DFT results

| Crystal | Space group | Case | Method | Remark | Result | measured |
|---|---|---|---|---|---|---|
| bismuth cadmium oxide BiCdO3 | R3 | - | r2SCAN+rVV10 | - | density 8.63 g/cm³; energy above competing phases 22 meV/atom; cohesive energy 3.70 eV/atom | - |
| barium gold sulfide BaAu2S2 | I4_1/amd | - | HSE06 | - | computed band gap 2.46 eV | optical gap 2.49 eV (at an unstated temperature) |
| GdMgNi4 intermetallic | F-43m | (111)-oriented surface | r2SCAN | - | adsorption energy of O by r2SCAN -1.77 eV; adsorption energy of C by r2SCAN 1.54 eV; adsorption energy of C less that of O by r2SCAN 3.314 eV | - |
| yttrium zirconium nitride YZr2N2 | Immm | neutral nitrogen vacancy defect, N-rich | r2SCAN | - | formation energy 4.42 eV | - |
| monoclinic vanadium trioxide | - | neutral vanadium vacancy defect | r2SCAN+U | - | change of the net moment by a vacancy 1 μB | - |
| Pt3Tl2 intermetallic | P6_3/mmc | - | r2SCAN | - | shear modulus 49 GPa; Young's modulus 130 GPa | - |
| bilayer Ruddlesden-Popper Sr3Mo2O7 | - | (001)-oriented surface | r2SCAN | - | work function 1.58 eV | - |
| Hf4Al3 intermetallic | P6/mmm | (10-11)-oriented surface | r2SCAN | - | surface energy 2.16 J/m2 | - |
| gallium(III) nitride | - | strontium incorporated on the gallium sublattice | the study of a defect (r2SCAN, against HSE06's band edges, with one trapped carrier's self-interaction removed) | - | defect's formation energy in mid-gap, under the growth that favours it 3.82 eV | - |
| CaB4 | P4/mbm | - | r2SCAN+rVV10 | - | magnetic moment 0.00 μB/atom | - |
| terbium nickel germanide TbNiGe2 | Immm | - | r2SCAN | 4f levels left out | computed band gap 0.00 eV | - |
| HgCd5O6 | C2/m | interstitial Al | r2SCAN | - | voltage for one added Al atom 0.67 V; volume that one added Al atom takes up 45.2 Å³; change of the cell's net moment with one Al atom added 0.00 μB | - |
| lead silicide PbSi53 | F-43m | - | HSE06 | - | density 2.56 g/cm³; energy above competing phases 27 meV/atom | - |
| Hf3Zn4Ga4 intermetallic | Immm | neutral hafnium vacancy defect | r2SCAN | - | change of the net moment by a vacancy 0.00 μB | - |
| strontium bismuth sulfide Sr2Bi2S5 | P-3m1 | neutral sulfur vacancy defect, S-rich | HSE06+D3 | - | formation energy 2.15 eV | - |
| Sn5(AsO4)3F | P6_3/m | - | HSE06 | - | computed band gap 3.63 eV | - |